First-principles data

Compound	Space group	Case	Functional	Remark	Result	experiment
Ga5AlN6	Cm, No. 8	-	PET-OMAD-S (machine-learned potential)	-	volume 11.2 Å^3/atom	-
CdSiSe2	P-6m2, No. 187	using the CdSiS2 cell parameters	DFT-PBEsol	-	calculated bandgap 0.00 eV	-
ordered Mg0.5Zn0.5O	Pmn21, No. 31	using the CdZnO2 cell parameters	PBE0@PBE	-	calculated bandgap 3.66 eV	Mg0.5Zn0.5O (alloy, P63mc): band gap = 4.5 eV (film)
ordered Ga0.5In1.5O3	R3, No. 146	-	DFT-PBEsol	-	volume 11.9 Å^3/atom	-
CaCN2	R-3m, No. 166	+3% shear, axes [0001] and [1-100]	HSE06@PBE	-	calculated minimum vertical band gap 5.517 eV	-
SnPtSe4	-	two-dimensional crystal, biaxial in-plane strain ε = +2%	DFT-PBEsol	-	electron affinity 4.67 eV	-
In	Im-3m	-	DFT (LDA)	-	density of electronic states g(E) within roughly 0.2 eV on either side of the Fermi level 0.482 states/eV per atom	-
Nb4N5	I4/m, No. 87	-	DFT-PBE	-	unit-cell parameter a 6.893 Å; c-axis lattice parameter 4.291 Å; mass per unit volume 7.196 g/cm3; average nearest-neighbor distance ⟨d_NN⟩ 2.116 Å; shortest N–neighbor distance in the first coordination shell 2.087 Å; largest N–ligand distance in the first coordination shell 2.222 Å	a = 6.853, c = 4.27 Å (powder)
NbNiGe2Si2	C2	-	DFT-PBEsol	-	shortest Ge–neighbor distance in the first coordination shell 2.546 Å; largest Ge–ligand distance in the first coordination shell 2.849 Å	-
WTeO6	P4/mmm, No. 123	-	PET-OMat-S (machine-learned potential)	-	elastic constant C44 76.54 GPa	-
ordered Hf0.25Zr0.25Ti0.5O2	Pmm2, No. 25	-	DFT-PBEsol	-	unit-cell parameter a 3.874 Å; length of lattice vector b 3.889 Å; c-axis lattice parameter 10.10 Å; mass per unit volume 5.386 g/cm3; average nearest-neighbor distance ⟨d_NN⟩ 1.978 Å; shortest O–neighbor distance in the first coordination shell 1.934 Å	-
MnPS3	C2/m	-	DFT (LDA)	-	volume 18.6 Å^3/atom	-
ordered Hf0.5Zr0.5O2	P21/m, No. 11	biaxially strained by -0.8% in the (001) plane	DFT-PBEsol	-	volume 10.8 Å^3/atom	-
TiPdSi2	P21/m	-1.2% biaxial strain in the (100) plane	DFT-PBEsol	-	density of electronic states g(E) within roughly 0.2 eV on either side of the Fermi level 0.330 states/eV per atom; E_strained − E_unstrained 2.441 meV per atom; average in-plane normal stress (+ tensile, − compressive) -2.151 GPa	-
CsNi2O3	C2/m, No. 12	-	PBE+U	-	volume 17.7 Å^3/atom	-
ordered Hf0.5Zr0.5TiN	P21, No. 4	biaxially strained by -3.6% in the (010) plane	PET-OMat-S (machine-learned potential)	-	E_strained − E_unstrained 19.86 meV per atom; average in-plane normal stress (+ tensile, − compressive) -4.518 GPa	-
ordered Hg0.6Zn0.4Se0.4Te0.6	R3m, No. 160	-	Stillinger-Weber (force field)	without LO-TO splitting	maximum zone-center phonon frequency (no LO-TO splitting) 296 cm-1	-
Au4In7Sb	Amm2, No. 38	pressure: 4 GPa	LAK	-	volume 24.3 Å^3/atom	-
ScNbO4	P-4m2, No. 115	-	DFT-PBE	-	reciprocal of the direction-averaged inverse hole effective mass 1.429 m₀	-
InOBr	Pmmn, No. 59	-	vdW-DF-cx	-	lowest optical phonon frequency at Γ (imaginary shown as negative) 46.83 cm-1	-
hexagonal NiS	-	biaxially strained by +1% in the (0001) plane	DFT (LDA)	-	volume 12.5 Å^3/atom	unstrained NiS (P63/mmc): volume = 13.60 Å³/atom (diffraction)
ordered Ga0.4Al0.6Sb	Imm2, No. 44	-	DFT-PBEsol	-	volume 29.0 Å^3/atom	-
NbSSe	P-6m2, No. 187	+3% strain applied along the [0001] axis	DFT (LDA)	doubtful	density of electronic states g(E) within roughly 0.4 eV on either side of the Fermi level 0.699 states/eV per atom	-
ordered GeS0.5Se0.25Te0.25	Pm, No. 6	-	MS2	-	reciprocal of the direction-averaged inverse hole effective mass 0.616 m₀	-